DFT results

| formula | space group | case | measured | theory | remark | result |
|---|---|---|---|---|---|---|
| 1T-TiS2 | P-3m1 | Rh substituting for Ti, 1 in 9 | undoped TiS2 (P-3m1): band gap = 0.2 eV (approximate, degenerate semiconductor) | r2SCAN-L | - | calculated width of the largest electronic gap close to E<sub>F</sub> 0.261 eV; calculated HOMO-LUMO energy gap ΔE<sub>HL</sub> 0.000 eV |
| trigonal Zr<sub>2</sub>PtS<sub>6</sub> | #164 | Bi<sub>Pt</sub>, 1 of 4 replaced | - | HSE06+D3(BJ) | - | calculated width of the largest electronic gap close to E<sub>F</sub> 0.712 eV; calculated HOMO-LUMO energy gap ΔE<sub>HL</sub> 0.000 eV |
| MgVO3 | Cmcm | Al substituting for V, 1 in 8 | - | AM05 | doubtful: the cell's symmetry or starting geometry may have kept it from a lower structure | calculated width of the largest electronic gap close to E<sub>F</sub> 0.590 eV; calculated HOMO-LUMO energy gap ΔE<sub>HL</sub> 0.023 eV |
| monoclinic Rb<sub>2</sub>Zn<sub>3</sub>O<sub>4</sub> | #15 | neutral V<sub>Zn</sub> (site 1 of 2), 36-atom supercell | - | r2SCAN+D3(BJ) | - | calculated width of the largest electronic gap close to E<sub>F</sub> 2.259 eV; calculated HOMO-LUMO energy gap ΔE<sub>HL</sub> 0.000 eV |
| Cd2HgZnTe4 | Pm | In substituting for Hg, 1 in 4 | - | DFT (PBEsol) | - | calculated width of the largest electronic gap close to E<sub>F</sub> 0.327 eV; calculated HOMO-LUMO energy gap ΔE<sub>HL</sub> 0.000 eV |
| Ba2LaTaO6 | R-3 | neutral O interstitial, 30-atom cell | - | DD-r2SCANH | - | calculated width of the largest electronic gap close to E<sub>F</sub> 5.778 eV; calculated HOMO-LUMO energy gap ΔE<sub>HL</sub> 5.778 eV |
| monoclinic ZnAs<sub>2</sub> | - | Tl<sub>Zn</sub> (site 2 of 2), 6.25% Tl substitution | undoped ZnAs2 (monoclinic, P21/c): band gap = 1.05 eV (exciton optical spectroscopy) | HSE06 hybrid DFT | - | calculated width of the largest electronic gap close to E<sub>F</sub> 0.764 eV; calculated HOMO-LUMO energy gap ΔE<sub>HL</sub> 0.000 eV |
| SnPSe3 | Pc | Te substituting for Se (site 6 of 6), 8.33% Te | undoped SnPSe3 (Pc): band gap = 2.0 eV (77 K) | HSE12 | doubtful: the cells may differ in a second way, such as a distortion that only some of them made, so their differences needn't come from the stated change | calculated width of the largest electronic gap close to E<sub>F</sub> 1.852 eV; calculated HOMO-LUMO energy gap ΔE<sub>HL</sub> 1.852 eV |
| tetragonal InGa<sub>5</sub>As<sub>6</sub> | #115 | Zn<sub>Ga</sub> (site 3 of 3), 1 of 20 replaced | - | HSE06 hybrid DFT | - | calculated width of the largest electronic gap close to E<sub>F</sub> 0.901 eV; calculated HOMO-LUMO energy gap ΔE<sub>HL</sub> 0.000 eV |
| Ca2GeP2 | Cmc21 | neutral P vacancy (5-fold site), 30-atom cell | - | HSE06 hybrid DFT | - | calculated width of the largest electronic gap close to E<sub>F</sub> 0.380 eV; calculated HOMO-LUMO energy gap ΔE<sub>HL</sub> 0.000 eV |
| tetragonal Ag<sub>2</sub>CuVTe<sub>4</sub> | #111 | neutral Cu<sub>Ag</sub>, 32-atom supercell | - | DSH | - | calculated width of the largest electronic gap close to E<sub>F</sub> 1.356 eV; calculated HOMO-LUMO energy gap ΔE<sub>HL</sub> 1.356 eV |
| rhombohedral ZrNb<sub>3</sub>O<sub>6</sub> | #148 | Sc<sub>Zr</sub>, 1 of 4 replaced | - | DD-RSH-CAM | - | calculated width of the largest electronic gap close to E<sub>F</sub> 1.148 eV; calculated HOMO-LUMO energy gap ΔE<sub>HL</sub> 1.039 eV; total magnetization of the cell 1 μB; highest spin magnetic moment among all atomic sites 0.173 μB |
| SrAlNbO5 | C2/c | neutral Al vacancy, 32-atom cell | - | r2SCAN+D3(BJ)-ATM | - | calculated width of the largest electronic gap close to E<sub>F</sub> 1.865 eV; calculated HOMO-LUMO energy gap ΔE<sub>HL</sub> 0.264 eV |
| BaSrGeO4 | P21/m | neutral O vacancy (site 3 of 3), 28-atom cell | - | HSEsol | - | calculated width of the largest electronic gap close to E<sub>F</sub> 3.846 eV; calculated HOMO-LUMO energy gap ΔE<sub>HL</sub> 3.846 eV |
| orthorhombic AgInHfS<sub>4</sub> | #74 | - | - | vdW-DF2 | - | calculated width of the largest electronic gap close to E<sub>F</sub> 0.544 eV; calculated HOMO-LUMO energy gap ΔE<sub>HL</sub> 0.544 eV |
| monoclinic Pb<sub>4</sub>CdSe<sub>2</sub>Te<sub>3</sub> | #8 | neutral Cd<sub>Pb</sub> (site 4 of 4), 30-atom supercell | - | HSE06 hybrid DFT | - | calculated width of the largest electronic gap close to E<sub>F</sub> 1.117 eV; calculated HOMO-LUMO energy gap ΔE<sub>HL</sub> 1.117 eV |